Task: estimate the PBE+D3(BJ) result for TaMoS4 (P-6m2) (remark: without LO-TO splitting).
Answer: highest zone-center phonon 448 cm⁻¹

Q: What does PBE give for a 2D sheet of Ge$_2$MoCrTe$_6$?
A: The lattice constant a is 6.979 Å, the mean distance to the nearest neighbour is 2.628 Å, the height between the outermost atoms is 3.495 Å, the shortest distance from Ge to its first shell of neighbours is 2.417 Å and the longest distance from Ge to its first shell of neighbours is 2.635 Å.

Q: What does PBEsol give for a sheet of WTe2 (+1% biaxial strain in its plane)?
A: The density of states within about 0.2 eV of the Fermi level is 0.157 states/eV per atom, the energy relative to the unstrained cell is 2.985 meV/atom and the mean in-plane stress, positive in tension is 1.338 N/m.

Task: estimate the EAM (force field) result for TiNi$_2$Au (Fm-3m) (remark: without LO-TO splitting).
Answer: highest zone-center phonon 255 cm⁻¹

Q: What does PBE0@PBE give for In$_2$GaAlO$_6$ (P-6m2) (+3.6% biaxial strain in (0001), no Poisson relaxation)?
A: The calculated band gap is 3.6 eV.

Q: What does PBEsol+SOC give for a 2D sheet of WReSe$_4$?
A: The work function is 4.7 eV.

Task: estimate the PBEsol result for SnSi$_2$Ge$_3$ (P3m1) (ε_[1-100] = +2.4%, uniaxial).
Answer: volume 24 Å³ per atom

Q: What does PBEsol give for BaSrMo$_2$O$_6$ (P4/mmm) ((001) in-plane biaxial strain of -1.2%)?
A: The lattice constant a is 3.940 Å, the lattice constant c is 8.020 Å, the density is 6.838 g/cm³, the mean distance to the nearest neighbour is 2.139 Å, the shortest distance from Mo to its first shell of neighbours is 1.970 Å and the longest distance from Mo to its first shell of neighbours is 2.036 Å.

Task: estimate the PBE result for ZrPt$_2$Se$_6$ (P-3m1) (keeping the TiPt$_2$Se$_6$ lattice).
Answer: density of states within about 0.2 eV of the Fermi level 0.160 states/eV per atom

Task: estimate the EAM (force field) result for FePt$_2$Co (P4/mmm) (remark: without LO-TO splitting).
Answer: highest zone-center phonon 240 cm⁻¹

Q: What does PBE give for NaAgCl$_2$ (P4/mmm) (+2.4% biaxial strain in (110), no Poisson relaxation)?
A: The energy relative to the unstrained cell is 5.476 meV/atom and the mean in-plane stress, positive in tension is 1.484 GPa.

Task: estimate the RPBE result for a sheet of NiO (-1.2% uniaxial strain in its plane, at right angles to a shortest lattice vector).
Answer: work function 4.4 eV

Q: What does PBEsol give for AgCd$_2$AlS$_4$ (Pmn2$_1$) ((001) in-plane biaxial strain of +3%)?
A: The lattice constant a is 8.288 Å, the lattice constant b is 7.073 Å, the lattice constant c is 6.402 Å, the density is 4.317 g/cm³, the mean distance to the nearest neighbour is 2.375 Å and the shortest distance from S to its first shell of neighbours is 2.264 Å.

Task: estimate the r2SCAN+D3(BJ) result for ordered Hf$_{0.25}$Ti$_{0.75}$O$_2$ (C2/m) (ε_[001] = +1.6%, uniaxial).
Answer: calculated band gap 2.3 eV

Task: estimate the RPBE result for B2 CoFe (Pm-3m) (remark: doubtful).
Answer: mean Fermi velocity 3.772 10⁵ m/s

Q: What does PBEsol give for In2GaAs3 (P3m1) (P3m1 order with 17% unlike pairs) (remark: doubtful: it includes the strain energy of another functional's geometry)?
A: The energy relative to the P3m1 order with 33% unlike pairs is -0.087 meV/atom.

Task: estimate the PBE result for AuFeV$_2$O$_7$ (C2) (remark: doubtful).
Answer: hole mass (harmonic mean over directions) 2.003 m_e

Task: estimate the r2SCAN result for chalcopyrite BeSnAs$_2$.
Answer: lowest optical phonon at the zone centre (negative if imaginary) 83.79 cm⁻¹

Task: estimate the r2SCAN result for L12 NbIr$_3$.
Answer: lowest optical phonon at the zone centre (negative if imaginary) 135.4 cm⁻¹

Q: What does PBEsol give for Ta$_2$TiVC$_4$ (Pmmm)?
A: The calculated band gap is 0.0 eV.

Q: What does PET-OMat-S (machine-learned potential) give for Pb3SnRu2O9 (P4/mmm) (+4.5% biaxial strain in the (001) plane, other dimensions held)?
A: The energy relative to the unstrained cell is 49.21 meV/atom and the mean in-plane stress, positive in tension is 11.76 GPa.

Task: estimate the r2SCAN result for cryolite-type Na$_3$ScF$_6$ ((001) in-plane biaxial strain of -1%).
Answer: calculated smallest direct gap 7.987 eV

Task: estimate the PBEsol result for In5GaN6 (P3m1) (-2% uniaxial strain along [11-20]).
Answer: volume 15 Å³ per atom

Q: What does PBEsol give for SrCoNO$_2$ (P4/mmm) (+2.4% [110] uniaxial strain, lateral dimensions fixed)?
A: The mean distance to the nearest neighbour is 2.026 Å, the shortest distance from Co to its first shell of neighbours is 1.717 Å and the longest distance from Co to its first shell of neighbours is 1.717 Å.

Q: What does r2SCAN give for Pd$_4$Se (P-42$_1$c) ((001) in-plane biaxial strain of +0.5%)?
A: The volume is 16 Å³ per atom.

Task: estimate the PET-OMAD-S (machine-learned potential) result for δ′-NbN (P6$_3$/mmc) ((10-10) in-plane biaxial strain of -3%).
Answer: volume 10 Å³ per atom
When unstrained NbN (P63/mmc) is measured, the volume is 10.55 Å³/atom (diffraction).

Q: What does PBEsol give for IrCo$_3$ (Cmmm) ((001) in-plane biaxial strain of +1.5%)?
A: The density of states within about 0.2 eV of the Fermi level is 1.337 states/eV per atom, the mean Fermi velocity is 2.995 10⁵ m/s, the spin polarisation near the Fermi level is -39.50 %, the largest spin moment on one atom is 1.864 μB, the energy relative to the unstrained cell is 7.073 meV/atom and the mean in-plane stress, positive in tension is 6.586 GPa.

Q: What does HSE06@PBE give for Pb2STe (C2/m)?
A: The calculated band gap is 1.6 eV.

Q: What does MACE-MPA-0 (machine-learned potential) give for ScInGa$_2$O$_6$ (R3) ((0001) in-plane biaxial strain of +2.25%)?
A: The energy relative to the unstrained cell is 12.15 meV/atom and the mean in-plane stress, positive in tension is 7.533 GPa.

Q: What does bond-order (force field) give for ordered Cd$_{0.5}$Zn$_{0.5}$Te (R3m)?
A: The lowest optical phonon at the zone centre (negative if imaginary) is 62.15 cm⁻¹.

Task: estimate the HSE06@PBE result for ordered In0.5Ga0.5AlO3 (R3, no. 146) (uniaxial strain ∥ [0001]: +2%, transverse dimensions constant).
Answer: calculated band gap 4.8 eV

Task: estimate the MACE-MPA-0 (machine-learned potential) result for VWSSe$_3$ (P3m1) (remark: doubtful: it includes the strain energy of another functional's geometry).
Answer: formation energy -0.5 eV per atom